First-principles data

Calculations on PtGeTe (Pmn21) with r2SCAN+SOC yield a cell volume per atom of 21.6 Å^3/atom.
With HSE12s, we obtain for Ta2NbWAg2 (Cmmm) a cell volume per atom of 17.6 Å^3/atom.
With MACE-MPA-0 (machine-learned potential), we obtain for Zr2Si (I4/mcm) a cell volume per atom of 19.3 Å^3/atom. In the lab, it shows a volume of 19.39 Å³/atom (diffraction).
With PET-OMAD-S (machine-learned potential), we obtain for ordered Hg0.5Zn0.5S0.25Te0.5Se0.25 (Pm) a cell volume per atom of 27.3 Å^3/atom.
With mBEEF, we obtain for KNi2Se2 (I4/mmm) (at a pressure of 4 GPa) a cell volume per atom of 18.7 Å^3/atom. Experiment gives KNi2Se2 (I4/mmm) at ambient pressure a volume of 20.49 Å³/atom (diffraction).
Calculations on In6AlAs6Sb (R3m) (at a pressure of 1 GPa) with PET-MAD-S 1.6 (machine-learned potential) yield a cell volume per atom of 27.9 Å^3/atom.
Calculations on MgCaO2 (Pmmn) with PET-OMAD-S (machine-learned potential) yield a cell volume per atom of 11.5 Å^3/atom.
Calculations on Cu2Hg2Sc2TeS5 (P1) with HISS+SOC yield a cell volume per atom of 23.8 Å^3/atom.
Calculations on rock-salt ZrN (Fm-3m) with r2SCAN-L yield a cell volume per atom of 12.1 Å^3/atom. Experimentally, ZrN (Fm-3m) has a volume of 11.99 Å³/atom (diffraction).
Calculations on SnZnSe2 (Cm) with BEEF-vdW yield a cell volume per atom of 30.0 Å^3/atom.
With PBEsol, we obtain for Ga3SbN3As (P3m1) a cell volume per atom of 15.4 Å^3/atom.
Calculations on Li5Cu3 (P4/mmm) with PBEsol (remark: doubtful: two programs disagree under PBEsol) yield a cell volume per atom of 13.6 Å^3/atom.
With r2SCAN+rVV10, we obtain for 2H-MoTe2 a cell volume per atom of 25.7 Å^3/atom. In experiments on MoTe2 (P63/mmc), the volume is 24.96 Å³/atom (diffraction).
With PBEsol, we obtain for Sc3HfZr2P6 (C2/m) a cell volume per atom of 17.8 Å^3/atom.
With HSE06, we obtain for InAs (I4/m) a cell volume per atom of 23.5 Å^3/atom. In experiments on InAs (F-43m), the volume is 27.79 Å³/atom (diffraction).
With HSE06, we obtain for NbRuPt2 (P4/mmm) a cell volume per atom of 14.9 Å^3/atom.
Calculations on kesterite Cu2ZnSnSe4 (ε_biax = +1% in the (100) plane) with PET-OMat-S (machine-learned potential) yield a cell volume per atom of 24.1 Å^3/atom. Experimentally, unstrained Cu2ZnSnSe4 (I-42m) has a volume of 22.93 Å³/atom (diffraction).
Calculations on Cs2KMoBrF5 (I4mm) (-3% biaxial strain in the (001) plane) with HSE06 yield a cell volume per atom of 24.8 Å^3/atom.
With PET-OMat-S (machine-learned potential), we obtain for BaPbMo2O8 (I-4) a cell volume per atom of 16.4 Å^3/atom.
With rVV10, we obtain for HfPt2S2Se4 (P3m1) a cell volume per atom of 22.5 Å^3/atom.
Calculations on Zr3TiO (Pm-3m) with LDA yield a cell volume per atom of 16.8 Å^3/atom.
Calculations on Mg2Si2P3Bi (C2) with r2SCAN yield a cell volume per atom of 23.3 Å^3/atom.
With rVV10, we obtain for Hf2Pt2Se7Te (P3m1) (at 2 GPa) a cell volume per atom of 23.6 Å^3/atom.
With HSE06, we obtain for CoAgSn4 (P4/mmm) a cell volume per atom of 22.3 Å^3/atom.